First-principles data

At the r2SCAN+rVV10, against HSE06's band edges level, interstitial H in Bi2OS2 [P4/nmm] shows an E_f(H_i⁺, EF = E_VBM) of -0.05 eV.

According to DFT (r2SCAN), the (116) surface of Pd7InGe2 [I4/mmm] has an electron work function of 4.70 eV.

According to HSE06+D3, Ga4SiSb2Te [I-42m] has a calculated Eg^dir of 1.32 eV, a calculated E_gap with SO coupling of 0.89 eV, a ρ of 5.36 g/cm3 and a decomposition energy (negative if stable) of 26 meV/atom.

As measured, NbN (NaCl type, Fm-3m) has a cohesive energy of 7.49 eV per atom. As measured, NbN (fcc, Fm-3m) has a density of 8.47 g/cm³. According to DFT (r2SCAN), anti-NiAs-type NbN has a ρ of 8.33 g/cm3, a decomposition energy (negative if stable) of 27 meV/atom, a cohesive energy of 6.92 eV atom⁻¹ and an electronic DOS g(EF) of 0.17 per eV per atom.

According to RPBE, the (221) surface of Fe4Ni3 [P-1] (slab: large) has a hydrogen adsorption energy calculated with the RPBE functional of -0.545 eV.

At the r2SCAN, against HSE06's band edges level, Si-site vanadium in alpha-quartz SiO2 shows a defect donor level below the conduction band edge of 4.47 eV, an energy of the defect's acceptor level (E_VBM = 0) of 5.17 eV and a deepest defect level measured from the nearest band edge of 3.31 eV.

Experiment gives C (phase not stated) a band gap of 5.5 eV (indirect). According to r2SCAN+rVV10, C [Immm] has a calculated band-gap energy of 0.89 eV.

At the r2SCAN+rVV10 level, SnTe5 [P-3m1] shows a bulk elastic modulus of 27 GPa.

At the r2SCAN+D4 level, Zr5As2Te4 [C2/m] shows a ρ of 6.77 g/cm3, a decomposition energy (negative if stable) of -6 meV/atom and an electronic DOS g(EF) of 0.56 per eV per atom.

According to hybrid DFT (HSE06), Sn2CaO3 [Pcca] has a calculated Eg^dir of 2.95 eV and a calculated E_gap with SO coupling of 2.61 eV.

According to DFT (r2SCAN), Al2Zn3Sr3 [Cmcm] has a shear modulus of elasticity of 23 GPa and a Young's modulus E of 57 GPa.

At the r2SCAN+U level, U7Ba7O24 [P1] (remark: the magnetic order is undecided) shows a largest site-resolved magnetic moment of 1.63 μ_B, a magnetic polarization J of 0.04 T and an energy of the lowest non-ferromagnetic order relative to the ferromagnetic state of -4 meV per magnetic atom.

According to DFT (r2SCAN), a (11-21)-oriented Zr3O surface [P6322] (remark: on the first side of (11−21), with the saddle 0.50 eV below the gas) has an activation barrier Ea for dissociative adsorption of H2(g) calculated with the r2SCAN functional of 0 eV.

In the lab, Zn2SrP2 (P-3m1) shows a smallest direct gap of 1.89 eV (powder, diffuse reflectance). According to hybrid DFT (HSE06), Zn2SrP2 [P-3m1] has a calculated Eg^dir of 1.79 eV.

At the hybrid DFT (HSE06) level, IrAsSe [P213] shows a calculated Eg^dir of 2.53 eV and a calculated E_gap with SO coupling of 2.08 eV.

According to r2SCAN+rVV10, WHg7Tl16Te16 [Cm] has an atomic volume of 33.3 Å³ per atom.

According to DFT (r2SCAN), NiMo3 [Pm-3n] (spin-paired calculation) has an atomic volume of 14.3 Å³ per atom.

At the DFT (r2SCAN) level, Os2TaTi [Fm-3m] shows a shear modulus of elasticity of 123 GPa and a Young's modulus E of 324 GPa.

According to DFT (r2SCAN), a (100)-oriented HgAg2SiTe2Se2 surface [C2] (remark: on (100), next to Ag and Se) has an activation barrier Ea for dissociative adsorption of H2(g) calculated with the r2SCAN functional of 1.637 eV, a H2 dissociated-state energy with the fragments next to each other (r2SCAN meta-GGA) of 1.52 eV and a transition-state energy ETS for dissociative adsorption of H2 (r²SCAN) of 1.64 eV.

According to DFT (r2SCAN), O3-RhNaO2 [R-3m] has a high-frequency dielectric constant ε∞ (r2SCAN) of 5.84.

According to DFT (r2SCAN), a (131)-oriented Ga2TaHf3 surface [Fmm2] has a surface formation energy of 2.13 J m-2.

According to DFT (r2SCAN), interstitial Cl in monoclinic Co4Al13 [C2/m] has a binding energy of a single interstitial Cl atom of -2.29 eV, a ΔV on adding one Cl atom of 18.1 Å^3 and a change in total magnetic moment of the cell on adding one Cl atom of 0.00 μ_B.

At the r2SCAN+U level, a (11-2)-oriented CuAs2O6 surface [C2/m] shows a surface formation energy of 0.74 J m-2.

According to DFT (r2SCAN), Rh4ZrY3 [P4/mmm] has a bulk elastic modulus of 128 GPa.

According to an optimally tuned hybrid with spin-orbit coupling, WMgYNaO6 [Pc] has a calculated band-gap energy of 5.42 eV.

According to DFT (r2SCAN), a (100)-oriented Au3Ho surface [Pmmn] has an electron work function of 4.20 eV.

According to DFT (r2SCAN), a (02-21)-oriented Ir3Ti2Li surface [P-3m1] has an electron work function of 4.19 eV.

At the r2SCAN+rVV10 level, the (201) surface of paraelectric SbSI [Pnma] shows a surface formation energy of 0.22 J m-2.

At the DFT (r2SCAN) level, CoIr3 [Pm-3m] shows a net spin moment of 0.00 μB/atom.

At the DFT (r2SCAN) level, WSiO5 [Cc] shows a bulk elastic modulus of 67 GPa.

According to hybrid DFT (HSE06), CdMgSeS [Pmn21] has an atomic volume of 25.7 Å³ per atom.

In experiments on InS (Pnnm), the volume is 23.29 Å³/atom (diffraction). At the HSEsol level, orthorhombic InS shows an atomic volume of 23.5 Å³ per atom.